Crystal & Space group & Case & Theory & Mean atomic volume [Å3/atom] & experiment \\
\hline
NaMoCl6 & R-3 & +1% uniaxial strain along [0001] & r2SCAN meta-GGA & 25.6 & - \\
Al$_{5}$NiY & P4/mmm, tetragonal & - & DFT (PBEsol) & 17.0 & - \\
AgAlTe2 & P42/m & - & vdW-DF3-opt1 & 33.1 & AgAlTe2 (I-42d): volume = 29.31 Å³/atom (diffraction) \\
AsHgSb & P3m1, trigonal & - & rev-vdW-DF2 & 27.9 & - \\
PtRh$_{3}$ & Cmmm, orthorhombic & - & r2SCAN meta-GGA & 14.1 & - \\
calcium hexafluoroplumbate & Fm-3m, cubic & at 2 GPa & BLYP & 20.5 & - \\
AsGaGe & R-3m, rhombohedral & - & optPBE-vdW & 24.3 & - \\
half-Heusler RhScTe & - & - & optB86b-vdW & 20.6 & - \\